Computed values

B2C6K [Amm2, #38], +1% uniaxial strain parallel to [010] by SevenNet-0 (machine-learned potential) -> volume 14.1 Å³/atom
cubic Br6K2Sn, keeping the K2SeBr6 lattice by DFT (PBEsol) (remark: doubtful) -> hole mass (harmonic mean over directions) 0.938 m_e
HfTaN2 [P-6m2] by SevenNet-0 (machine-learned potential) (remark: without LO-TO splitting) -> highest zone-center phonon frequency 624 cm-1
AuSn3 [I4/mmm, #139] by DFT (PBEsol) (remark: doubtful) -> density 9.714 g/cm³, lattice constant c 8.714 Å
Ag2Li3 [P4/mmm, #123] by DFT (PBE) -> volume 16.4 Å³/atom
Pt3Si8Ti5 [Pm, #6] by DFT (r2SCAN) -> lattice constant a 6.147 Å, lattice constant b 3.776 Å, lattice constant c 10.15 Å, density 7.401 g/cm³, mean distance to the nearest neighbour 2.477 Å, β of the conventional cell 91.56 °
BiKTe2 [R-3m, #166], biaxially strained by -0.8% in the (0001) plane by DFT (r2SCAN) -> lowest optical phonon at the zone centre (negative if imaginary) 61.00 cm⁻¹, mean electronic relative permittivity 10.14, long-wavelength refractive index (mean over directions) 3.185
diopside (CaMgO6Si2), biaxially strained by -2% in the (001) plane by HSE06@PBE -> calculated band gap 7.44 eV
MoSSe, nanosheet by DFT (PBE) (remark: doubtful) -> electron affinity 4.44 eV
L1₁-ordered CuPt by MEAM (force field) -> volume 13.8 Å³/atom
ReSTe [F-43m, #216] by DFT (PBEsol) -> volume 21.0 Å³/atom; vs lab value: volume = 21.11 Å³/atom (296 K, diffraction)
Ge4SiSn [C2, #5], under +3.6% shear between [100] and [010] by DFT (PBEsol) -> energy relative to the unstrained cell 5.555 meV/atom, shear stress 2.304 GPa
GePbSi14 [P-42m, #111] by PET-OMAD-S (machine-learned potential) -> formation energy 0.09 eV/atom
YSc2N3 [Immm], +0.5% uniaxial strain along [100] by SevenNet-l3i5 (machine-learned potential) -> volume 12.7 Å³/atom
Ge4S5Te3 [Pm, #6] by PBE+D3(BJ) -> volume 22.5 Å³/atom
GeBiSbTe4, sheet by DFT (LDA) (remark: doubtful) -> electron affinity 4.98 eV